C8H9NO4S (P-1): theory against experiment

Volume: calculated: r²SCAN+rVV10 9.73 Å³/atom | lab: 10.38 Å³/atom (296 K, diffraction)